Calculated properties

ordered Ga0.75In0.25N in P-43m | PBE0 | theoretical Eg^dir 2.913 eV; vs measured: Ga0.75In0.25N (alloy, P63mc): band gap 2.55 eV (film, 105 nm, 295 K, optical transmission)